When SmBiO2Br2 [No. 99] ((1+1) SL) is calculated with LDA (VWN), the computed band gap is 0.0 eV.
We ran r2SCAN on intermetallic Ni5CuIn2 [No. 166] and found that its computed band gap is 0.0 eV.
We ran HSEsol on Mg2C3 (magnesium carbide) [No. 12] and found that its computed band gap is 2.3 eV.
When C49-TiSi2 is calculated with rVV10, the computed band gap is 0.0 eV. Experimentally, TiSi2 (Cmcm) has a band gap of 0 eV (C49, metallic, no gap).
When InGaP2 (indium gallium phosphide) [No. 65] ((3+3) SL) is calculated with SCAN0, the computed band gap is 2.7 eV. Experiment gives Ga0.5In0.5P (alloy, F-43m) a band gap of 1.9 eV (298 K, direct, random alloy (disordered Ga/In)).
We ran HSE06 on V2Ru3Ir3 [R-3m] (1 + 1 superlattice) and found that its computed band gap is 0.0 eV.
We ran SOGGA on CsMnBr3 [P63/mmc] (remark: not the ground state) and found that its computed band gap is 0.8 eV.
We ran LMBJ on RbKNb2O6 [Amm2] (1 + 1 superlattice) and found that its computed band gap is 3.2 eV.
When a two-dimensional structure of FeCl2 (iron chloride) (parallel-stacked bilayer with Cl directly above non-interfacial Cl) is calculated with HSEsol (remark: doubtful: the run may have ended in a false, metastable or unconverged electronic or spin state), the computed band gap is 0.0 eV.
When ScNbO4 (scandium niobium oxide) [No. 18] is calculated with HSE06, the computed band gap is 4.1 eV. Experimentally, ScNbO4 (monoclinic wolframite-type, P2/c) has a band gap of 4.8 eV (powder, UV-vis diffuse reflectance).
We ran LDA on Pb2HfZrO6 (lead hafnium zirconium oxide) [No. 38] ((1+1) SL) and found that its computed band gap is 2.6 eV.
We ran rMS-RPBEl on Cs2BiSbTe4 [No. 6] ((2+2) SL) (remark: doubtful: the k-points may have missed a band edge, or a crossing of bands) and found that its computed band gap is 0.8 eV.
We ran HSE06 on Pd3CuAgSb (palladium copper silver antimonide) [No. 51] ((2+2) SL) and found that its computed band gap is 0.0 eV.
We ran HSE06 on NaAgCd2In2S6 [No. 7] ((2+2) SL) and found that its computed band gap is 1.8 eV.
We ran vdW-DF-cx on intermetallic Pt2Co3Cu3 [No. 166] ((1+1) SL) and found that its computed band gap is 0.0 eV.
When Ta4ReWMnCr [No. 25] ((1+1) SL) is calculated with PBEsol, the computed band gap is 0.0 eV.